DFT results

| crystal | space group | theory | result | observed |
|---|---|---|---|---|
| Lu$_{3}$LaO$_{6}$ | P2$_{1}$/m | DFT (r2SCAN) | ΔH$_{f}$ -3.8 eV atom⁻¹ | - |
| SiO$_{2}$ | I222 | DFT (PBE) | ρ 2.79 g/cm3; formation energy ΔE$_{cp}$ relative to the most competing phases 99 meV atom⁻¹; cohesion energy 6.29 eV atom⁻¹ | SiO2 (hexagonal): density = 2650 kg/m³ (298 K); SiO2 (phase not stated): cohesive energy = 6.24 eV per atom (atomization enthalpy at 298 K, from measured heats, thermochemical cycle) |
| Rh$_{2}$LiGe | Fm$\bar{3}$m | DFT (r2SCAN) | net magnetic moment μ 0.0 μ_B/atom | - |
| MoLiP$_{2}$O$_{7}$ | C2 | r2SCAN+U | calculated E$_{g}$ (direct) 4.55 eV | - |
| NbHgRbF$_{6}$ | F$\bar{4}$3m | hybrid DFT (HSE06) | calculated band-gap energy 3.5 eV | - |
| CoCl2 | P-3m1 | r2SCAN+rVV10 | maximum local magnetic moment 2.60 μB; saturation magnetization 0.00 T; lowest energy among non-FM spin configurations, referenced to FM -2 meV per magnetic atom | CoCl2 (rhombohedral, R-3m): ordered moment = 3.1 μB (for Co, neutron diffraction) |
| GdZnAl | P63/mmc | DFT (r2SCAN) | shear modulus μ 55 GPa; Young's modulus (Y) 132 GPa | - |
| Zn2NBr | I-42d | hybrid DFT (HSE06) | average volume per atom 18 Å^3/atom | - |
| ZrTiO4 | I41/amd | hybrid DFT (HSE06) | ΔH$_{f}$ -3.3 eV atom⁻¹ | ZrTiO4 (alloy, Pbcn): formation enthalpy = -2024 kJ/mol (298 K, oxide-melt solution calorimetry) |
| Ra2CaBr6 | I4/m | r2SCAN+rVV10 | average volume per atom 34 Å^3/atom | - |
| Ga$_{2}$Ba$_{3}$N$_{4}$ | Pnna | hybrid DFT (HSE06) | calculated E$_{g}$ (direct) 2.78 eV; ρ 6.19 g/cm3; formation energy ΔE$_{cp}$ relative to the most competing phases -21 meV atom⁻¹ | density = 6.148 g/cm³ (orthorhombic, calculated from X-ray cell) |
| RbAu | Pm-3m | r2SCAN+rVV10 | net magnetic moment μ 0.0 μ_B/atom | - |